1. CoNi2Pt (P2/m): DFT-LDA E_form 0.01 eV per atom
2. SiGe (P-6m2): GGA-PBEsol E_form 0.02 eV per atom
3. PbSnAs2 (I-42d): GGA-PBEsol E_form 0.12 eV per atom
4. Ge3Si (P3m1): revTPSS (remark: doubtful: it includes the strain energy of another functional's geometry) E_form 0.03 eV per atom
5. SrCa (Pmma): GGA-PBEsol E_form 0.02 eV per atom
6. CaCu2Ge2 (I4/mmm): WC E_form -0.42 eV per atom
7. CsNi2F6 (Fd-3m): PBE+U E_form -2.38 eV per atom
8. SnHfSi2O8 (Pmmm): GGA-PBE E_form -2.35 eV per atom
9. HfTi3N4 (R-3m): PET-OMAD-S (machine-learned potential) E_form -1.94 eV per atom
10. YScInN3 (P3m1): GGA-PBEsol E_form -1.24 eV per atom
11. Hg3Bi2S2Cl8 (C2/m): PET-OMAD-S+D3(BJ) (machine-learned potential) E_form -0.84 eV per atom
12. Sc2InGaN4 (P2/m): DFT-LDA E_form -1.23 eV per atom
13. Nb3Mo3C2N4 (P-3m1): PET-MAD-S 1.6 (machine-learned potential) E_form -0.50 eV per atom
14. TiNiIn (Amm2): DFT-LDA E_form -0.16 eV per atom
15. Sr2CuCrO4 (P4/mmm): revPBE (remark: not the ground state; doubtful: it includes the strain energy of another functional's geometry) E_form -1.78 eV per atom
16. Re3MoO12 (Cmmm): GGA-PBEsol (remark: doubtful: it includes the strain energy of another functional's geometry) E_form -1.80 eV per atom
17. SnMgO2 (P4mm): PBE+D3(BJ) E_form -1.78 eV per atom
18. ZnSnO2 (P4mm): SevenNet-l3i5 (machine-learned potential) (remark: doubtful: it includes the strain energy of another functional's geometry) E_form -1.15 eV per atom
19. Ge2BiSb3Te4Se4 (Cm): PET-OMAD-S (machine-learned potential) E_form -0.09 eV per atom
20. Hf4S5Se3 (Cm): revPBE (remark: doubtful: it includes the strain energy of another functional's geometry) E_form -1.46 eV per atom
21. RhCuAl (Fmmm): GGA-PBE E_form -0.19 eV per atom
22. SnGe7 (Pmm2): r²SCAN E_form 0.03 eV per atom
23. ScAl4BN6 (P3m1): GGA-PBEsol E_form -1.28 eV per atom
24. Zr2Ni (I4/mcm): WC (remark: doubtful: it includes the strain energy of another functional's geometry) E_form -0.35 eV per atom; vs experiment: formation enthalpy -93.61 kJ/mol (298 K, direct synthesis calorimetry)